According to rev-vdW-DF2, tetragonal SnBiO2Cl in I4mm has a bulk modulus of 47 GPa.
According to PET-MAD-S 1.6 (machine-learned potential), orthorhombic Cu2GeSe3 has a volume of 21.6 Å³ per atom. In experiments on Cu2GeSe3 (Cc), the volume is 21.48 Å³/atom (293 K, diffraction).
According to PBEsol, rhombohedral BaHfBi2 in R-3m has a lowest optical phonon at the zone centre (negative if imaginary) of 73.54 cm⁻¹.
At the GW (G0W0@r²SCAN) level, CdHg3ZnS5 in R3m (at 1 GPa) shows a calculated band gap of 0.75 eV.
At the MACE-MPA-0 (machine-learned potential) level, tetragonal NaVNiAs2 in I-4m2 shows an elastic constant C44 of 6.30 GPa, a Poisson's ratio (Hill average) of 0.321, a longitudinal speed of sound in a polycrystal of 3.173 km/s, a transverse speed of sound in a polycrystal of 1.629 km/s and an elastic Debye temperature of 204.8 K.
According to PBEsol, triclinic In2Ga4NP4As in P1 (ε_biax = -0.5% in the (100) plane) (remark: without LO-TO splitting) has a highest zone-center phonon of 543 cm⁻¹.
At the r2SCAN level, tetragonal AgNi2Sn in P4/mmm shows a resistivity times mean free path, ρλ (in the basal plane) of 10.07 10⁻¹⁶ Ω m² and a resistivity times mean free path, ρλ (along c) of 9.669 10⁻¹⁶ Ω m².
According to CAM-B3LYP, tetragonal Cu2InBS4 in I-4 (remark: doubtful: it includes the strain energy of another functional's geometry) has an energy of mixing from CuInS2 and CuBS2 in the I-42d structure of 21.47 meV/atom.
At the AM05 level, orthorhombic CaIn2Te4 in Cccm shows a hole mass (harmonic mean over directions) of 0.437 m_e.
According to PBEsol, FeIr3Al2 in P-3m1 has a volume of 13.3 Å³ per atom.
At the BEEF-vdW level, orthorhombic YTi2Co2 in Fmmm shows a volume of 17.1 Å³ per atom.
At the r²SCAN+SOC level, trigonal MoPtS2Te2 in P3m1 shows a density of states within about 0.2 eV of the Fermi level of 0.465 states/eV per atom, a largest spin moment on one atom of 2.221 μB and a largest orbital moment on one atom, in size of 0.066 μB.
According to DSH, tetragonal ordered AlP0.25As0.5Sb0.25 in P-42m (ε_[110] = -1.2%, uniaxial) has a calculated smallest direct gap of 1.286 eV.
At the optPBE-vdW level, hexagonal PrAuGe in P63mc shows a magnetic moment of 0.70 μB per atom.
At the BEEF-vdW level, rhombohedral MgScS2 in R-3m shows a formation energy of -1.64 eV per atom.
According to PBEsol, hexagonal ScCu2Al3 in P6/mmm (remark: without LO-TO splitting) has a highest zone-center phonon of 518 cm⁻¹.
According to PBEsol, orthorhombic AlNbO4 in Cmmm has a transverse speed of sound in a polycrystal of 4.904 km/s and an elastic Debye temperature of 746.3 K.
According to MACE-MPA-0 (machine-learned potential), cubic PbZn3Te4 in P-43m (remark: without LO-TO splitting) has a highest zone-center phonon of 137 cm⁻¹.
According to PET-OMAD-S+D3(BJ) (machine-learned potential), monoclinic HfSn2S4Se2 in Cm (ε_biax = +2.4% in the (001) plane) has a volume of 22.4 Å³ per atom.
According to r²SCAN+D3(BJ), monoclinic BiRhI6 in C2 (uniaxially strained by -2.25% along [100], zero transverse strain) (remark: without LO-TO splitting) has a highest zone-center phonon of 201 cm⁻¹.
At the PBEsol+DMFT level, HfTiSe2Te2 in P3m1 (-2% biaxial strain in the (0001) plane) shows a largest lasting moment of a d shell in the paramagnet of 0.080 μB, a largest instantaneous moment of a d shell of 1.512 μB and a mass enhancement of the quasiparticles of 1.104.
At the HSE06 level, L12 Fe3Ge (under biaxial strain of +1.6% in the (001) plane, other dimensions fixed) shows a density of states within about 0.2 eV of the Fermi level of 0.353 states/eV per atom, a spin polarisation near the Fermi level of -30.50 %, a largest spin moment on one atom of 3.039 μB, an energy relative to the unstrained cell of 6.300 meV/atom and a mean in-plane stress, positive in tension of 4.888 GPa. Experimentally, unstrained Fe3Ge (Pm-3m) has an ordered moment of 2.2 μB (for Fe, by magnetisation measurements).
At the PBEsol level, orthorhombic CsPbBr2Cl in Cmc21 shows a static dielectric constant of 16.7.
At the spline MEAM (force field) level, Si-III (ε_biax = -3% in the (001) plane) shows a volume of 17.1 Å³ per atom. In experiments on unstrained Si (Ia-3), the volume is 18.26 Å³/atom (diffraction).